- monoclinic BaSrHfS₄ in P2₁/m, no. 11: r2SCAN meta-GGA (remark: without LO-TO splitting) highest phonon wavenumber at q = 0 (without LO–TO splitting) 408 cm^-1
- trigonal InGaSeTe in P3m1, no. 156, -0.5% biaxial strain in the (0001) plane: rVV10 (remark: without LO-TO splitting) highest phonon wavenumber at q = 0 (without LO–TO splitting) 239 cm^-1
- orthorhombic RhPt₅ in Cmmm, no. 65, +3% biaxial strain in the (010) plane, other dimensions held: HSE06 hybrid DFT (remark: without LO-TO splitting) highest phonon wavenumber at q = 0 (without LO–TO splitting) 169 cm^-1
- CuHg2InTe4 in Cm: r2SCAN meta-GGA (remark: without LO-TO splitting) highest phonon wavenumber at q = 0 (without LO–TO splitting) 166 cm^-1
- monoclinic CdPb₃Sn₂S₆ in Pm, no. 6, at 6 GPa: SOGGA (remark: without LO-TO splitting) highest phonon wavenumber at q = 0 (without LO–TO splitting) 267 cm^-1
- orthorhombic Mo₅Al in Cmmm, no. 65: PET-MAD-S 1.6 (machine-learned potential) (remark: without LO-TO splitting) highest phonon wavenumber at q = 0 (without LO–TO splitting) 351 cm^-1
- trigonal Ge₂Bi₂S₅ in P3̄m1, no. 164: BEEF-vdW (remark: without LO-TO splitting) highest phonon wavenumber at q = 0 (without LO–TO splitting) 265 cm^-1
- trigonal Mg₂SiO₄ in P3̄m1, no. 164, +2% biaxial strain in the (0001) plane: DFT (PBEsol) (remark: without LO-TO splitting) highest phonon wavenumber at q = 0 (without LO–TO splitting) 950 cm^-1 [measured: unstrained Mg2SiO4 (spinel, Fd-3m): highest zone-centre phonon 837 cm⁻¹ (powder, micro-Raman)]
- MnSnNi10 in C2/m: MACE-MPA-0 (machine-learned potential) (remark: without LO-TO splitting) highest phonon wavenumber at q = 0 (without LO–TO splitting) 278 cm^-1
- Pd4AuSn in C2/m, -0.75% uniaxial strain along [001]: SevenNet-0 (machine-learned potential) (remark: without LO-TO splitting) highest phonon wavenumber at q = 0 (without LO–TO splitting) 156 cm^-1
- orthorhombic Ga₄PAs₂Sb in Pmm2, no. 25: GFN1-xTB (tight binding) (remark: without LO-TO splitting) highest phonon wavenumber at q = 0 (without LO–TO splitting) 301 cm^-1
- D019 Fe₃Sn in P6₃/mmc, no. 194, +1% uniaxial strain along [1-100]: PET-OMat-S (machine-learned potential) (remark: without LO-TO splitting) highest phonon wavenumber at q = 0 (without LO–TO splitting) 265 cm^-1